Calculated properties

Ti15CrCu8O4 (R-3m, No. 166) by r²SCAN -> V/N 13 Å³/atom
La2YRhO6 (C2/c, No. 15) by r²SCAN -> ρ 6.19 g/cm3, energy relative to the most stable decomposition products 21 meV atom⁻¹, crystal binding energy relative to isolated atoms 6.51 eV per atom
Th3SbAs3 (P2_13, No. 198) by HSEsol -> calculated minimum vertical gap between the valence and conduction bands 0.29 eV, calculated E_gap with SO coupling 0.23 eV, ρ 9.70 g/cm3, energy relative to the most stable decomposition products 41 meV atom⁻¹
lanthanum aluminate (LaAlO3) (C2/m, No. 12) by r²SCAN -> V/N 19 Å³/atom [experimental value: LaAlO3 (Pm-3m): volume 11.08 Å³/atom (diffraction)]
SrHf2O5 (Cmmm, No. 65) by r²SCAN -> formation energy -3.6 eV per atom
GeTeS4 (C2, No. 5) by r2SCAN+rVV10 -> V/N 26 Å³/atom
nickel tellurite (NiTeO3) (Pnma, No. 62) by r2SCAN+U+rVV10 -> net spin moment 0.0 μB/atom
Rb2PdCr2Se4 (Fmmm, No. 69) by r2SCAN+rVV10 -> max. atomic moment 3.31 μB, μ_0M_s 0.00 T, energy gain of the FM state over the most stable alternative spin configuration -96 meV per magnetic atom
LuOsPd (P1, No. 1) by r²SCAN -> V/N 18 Å³/atom
ZrNbN3 (R3c, No. 161) by r²SCAN -> incompressibility 216 GPa
Sr4Ca4Ti3Ge5O24 (I4_1/a, No. 88) by r²SCAN -> V/N 13 Å³/atom
Sr2Mg10Cd2Sn7 (I4mm, No. 107), temperature: melting, phases: both by ab initio molecular dynamics (r2SCAN, at a learned potential's melting point) -> volume of the solid at the calculated melting point from ab initio molecular dynamics 28.35 Å³/atom
Cr2ThO4 (I4_1/a, No. 88) by r2SCAN+U -> formation energy -2.9 eV per atom
SiTeSe (I4_1/acd, No. 142) by r2SCAN+rVV10 -> ρ 4.31 g/cm3, energy relative to the most stable decomposition products 14 meV atom⁻¹, crystal binding energy relative to isolated atoms 3.62 eV per atom
CuNbCO5 (C2/m, No. 12) by r2SCAN+rVV10 -> calculated minimum vertical gap between the valence and conduction bands 0.98 eV
iron antimonate (FeSbO4) (I4_1md, No. 109) by r2SCAN+U, by a search for non-collinear orders -> net moment μ_net with unconstrained spin directions 0.00 μB per formula unit